Simulation summary

Ta2O5 (Cmmm) by PBE -> average volume per atom 14 Å³ per atom [experimental value: Ta2O5 (Pmmm): volume = 12.73 Å³/atom (diffraction)]
GaAlPSb (R3m) by PET-OMAD-S (machine-learned potential) -> average volume per atom 24 Å³ per atom
rhombohedral ZnCdTe$_2$ (R3m) by MACE-MPA-0 (machine-learned potential) -> average volume per atom 33 Å³ per atom
orthorhombic W$_2$Ta (Fmmm) by PET-OMAD-S (machine-learned potential) -> average volume per atom 16 Å³ per atom
rock salt strontium selenide (Fm-3m) by LAK -> average volume per atom 32 Å³ per atom [experimental value: volume = 30.23 Å³/atom (diffraction)]
W3Mo4 (C2/m) by EAM (force field) -> average volume per atom 16 Å³ per atom
wurtzite ZnTe (P63mc) by PBE -> average volume per atom 30 Å³ per atom [experimental value: volume = 27.59 Å³/atom (diffraction)]
SnSi3 (P3m1) by GFN1-xTB (tight binding) -> average volume per atom 24 Å³ per atom
monoclinic ZnGeTe$_3$ (Pm) by PET-OMAD-S (machine-learned potential) -> average volume per atom 28 Å³ per atom
tetragonal Ag$_2$GdLi (P4/mmm) by PBEsol -> average volume per atom 21 Å³ per atom
rhombohedral MoCr$_2$W$_3$N$_6$ (R3) by r2SCAN -> average volume per atom 9 Å³ per atom
Zn2SeS (P-4m2) by PET-OMat-S+D3(BJ) (machine-learned potential) -> average volume per atom 21 Å³ per atom